Calculated properties

BaK2HfSe3S (P1) by BEEF-vdW => electron effective mass m* 1.01 m_0
AgCu2VSe4 (P-42m) by GGA-PBEsol => V/N 23 Å³/atom
LuSbO4 (I41/a) by HISS => calculated minimum vertical band gap 5.588 eV
YSc2InN (P4/mmm) by HSE => elastic modulus C33 222.6 GPa, elastic modulus C44 77.10 GPa, ν_VRH 0.191, polycrystalline longitudinal sound velocity 6.351 km s⁻¹, shear sound speed (polycrystalline) 3.926 km s⁻¹, elastic-constant Debye temperature TD 481.7 K
ordered Hg0.25Zn0.75Te (P-43m) by GGA-PBEsol => calculated minimum vertical band gap 0.647 eV
VSn2S3Se3 (R3), -1.2% biaxial strain in the (0001) plane by HSE06+D3(BJ) => V/N 21 Å³/atom
InMnGaF6 (P312), +1.5% biaxial strain in the (0001) plane by HSE => lattice parameter along the a axis 5.545 Å, density ρ 3.761 g/cm3, maximum distance from F to its first-shell neighbors 2.146 Å, lattice strain Δd/d0 of the (0001) planes -1.767 %
In3Ga2AsSb4 (R3m), -1.5% uniaxial strain along [0001] by SOGGA => energy relative to the unstrained structure 1.741 meV atom⁻¹, uniaxial stress (+ tensile, − compressive) -1.174 GPa
CuZn2WAs4 (I-42m) by HSE => calculated VBM–CBM gap 0.0 eV
Nb2VMn (Fm-3m) by MACE-MPA-0 (machine-learned potential) => minimum optical phonon frequency ω_min at the Γ point (imaginary modes negative) 180.6 1/cm
TaW2C2 (C2/m) by HSE12s => calculated VBM–CBM gap 0.0 eV
MgMoRuIr (F-43m) by GGA-PBEsol => enthalpy of formation -0.1 eV/atom
Cu6SnMoSe4S4 (Imm2) by r²SCAN => minimum optical phonon frequency ω_min at the Γ point (imaginary modes negative) 48.84 1/cm
Li2PbGeSe2S2 (Fmm2) by HSE => calculated minimum vertical band gap 2.736 eV
1T-PdSe2, at 4 GPa by HSE06+D3(BJ) => calculated VBM–CBM gap 0.0 eV; vs measured: PdSe2 (layered pentagonal, Pbca) at ambient pressure: band gap 0.5 eV (optical transmission and reflection)
Hf2O (P-3m1) by PBEsol+SOC => electronic DOS in a window of about ±0.2 eV centered on the Fermi energy 0.243 states/eV per atom, average Fermi velocity 6.308 10⁵ m/s
4H-ZnS (P63mc), +1.2% biaxial strain in the (0001) plane by GLLB-SC => calculated minimum vertical band gap 3.664 eV; vs measured: unstrained ZnS (4H, P63mc): band gap 3.85 eV
Zr2AgIn (Cmmm), on the lattice of Zr2ZnIn by GGA-PBEsol => electronic DOS in a window of about ±0.2 eV centered on the Fermi energy 0.966 states/eV per atom, average Fermi velocity 3.976 10⁵ m/s, ħω_p (directional average) 5.147 eV, ρ0λ averaged over transport directions 8.923 10⁻¹⁶ Ω m²
BaScGeF (P4/nmm), +2% biaxial strain in the (110) plane, other dimensions held by DD-r2SCANH => calculated minimum vertical band gap 1.666 eV
FeSn4 (I4/mmm) by HSE12s => V/N 23 Å³/atom
Ti2WIn (P4/mmm) by optB86b-vdW => electronic DOS in a window of about ±0.2 eV centered on the Fermi energy 0.674 states/eV per atom, average Fermi velocity 3.311 10⁵ m/s
ScAl3N4 (R3m), -0.75% biaxial strain in the (0001) plane by r²SCAN => V/N 11 Å³/atom
KNaAu2S2 (Amm2) by DD-r2SCANH => calculated minimum vertical band gap 3.732 eV
Cs2AsCl5 (I4mm), on the lattice of Fr2AsCl5 by HSE => calculated minimum vertical band gap 4.357 eV